Simulation summary

## Rh2BiSb (No. 11)
r²SCAN+rVV10 results
volume per atom: 19.8 Å³ per atom

## NaSr2Ir6Be2B4 (No. 70)
r²SCAN results
ΔHf: -0.53 eV/atom

## ScPb (I41/amd), neutral Sc vacancy, Sc-rich
r²SCAN results
E_form: 2.01 eV

## Y7Ir16AsO48 (No. 8)
r²SCAN results
K0: 150 GPa

## Cu2MoTe4 (No. 121), neutral copper vacancy (V_Cu)
r²SCAN results
vacancy-induced change in total magnetic moment: 0.00 Bohr magnetons

## Cs2KY4CuTa8O28 (No. 5)
HSE results
computed min. direct gap: 3.11 eV
computed band gap with SOC: 2.97 eV
density: 6.77 g/cc
energy relative to competing phases: 56 meV atom⁻¹

## Ga2ZrSe4 (P3m1)
HSEsol results
magnetic moment per atom: 0.00 μB per atom

## NaAgSc2O4 (No. 194)
r²SCAN+rVV10 results
ΔHf: -2.86 eV/atom

## GaZr2CS2 (No. 164)
r²SCAN results
magnetic moment per atom: 0.00 μB per atom

## bixbyite aluminium oxide, compare: structure
RPBE results
volume calculated with the RPBE functional: 9.25 Å³ per atom
RPBE formation energy: -2.752 eV/atom
experimental value: Al2O3 (R-3c): volume = 8.47 Å³/atom (diffraction); Al2O3 (phase not stated): formation enthalpy = -1676 kJ/mol (298.15 K)

## MnIrB (010) (No. 63)
r²SCAN results
work function: 4.18 eV

## ScCu2P2 (No. 139)
r²SCAN results
volume per atom: 14.3 Å³ per atom

## Mo3SClF23 (No. 107)
HSE results
computed E_gap: 3.98 eV

## MgSeO3·2H2O (No. 14)
HSE results
computed E_gap: 6.37 eV

## La47Ni15InN (No. 8)
r²SCAN results
ΔHf: -0.20 eV/atom

## Ga2AlRhO6 (No. 11)
HSE results
computed min. direct gap: 3.57 eV
computed band gap with SOC: 3.49 eV
density: 5.83 g/cc
energy relative to competing phases: 24 meV atom⁻¹

## MgTiN2 (Pnma)
r²SCAN results
G-modulus: 86 GPa
elastic modulus (E): 221 GPa

## NaNiP (No. 129)
r²SCAN results
ΔHf: -0.52 eV/atom

## BaIr4Al5 (No. 129)
r²SCAN+rVV10 results
remark: the magnetic order is undecided
magnetic moment per atom: 0.04 μB per atom

## GeS (P21/m)
r²SCAN+rVV10 results
K0: 35 GPa
experimental value: GeS (alpha-SnS type, Pnma): bulk modulus = 40.7 GPa

## Sc3Hf4NbN8 (No. 123)
r²SCAN results
density: 9.64 g/cc
energy relative to competing phases: 37 meV atom⁻¹
cohesive energy per atom: 7.11 eV/atom
D(EF): 0.29 per eV per atom

## AgSbS2 (silver antimony disulfide) (No. 62)
r²SCAN+D4 results
density: 5.22 g/cc
energy relative to competing phases: 15 meV atom⁻¹
experimental value: AgSbS2 (miargyrite, C2/c): density = 5.2 g/cm³

## CoGa(BO3)2 (10-14) (No. 148), on: cation
r²SCAN results
E_ads(H2O) on a metal or metalloid ion: -1.61 eV
E_ads(NH3) on a metal or metalloid ion: -2.14 eV
cation-site adsorption energy of H2O relative to that of NH3: 0.53 eV

## Sb(SeO3)F3 (No. 166)
vdW-DF-cx results
ΔHf: -1.53 eV/atom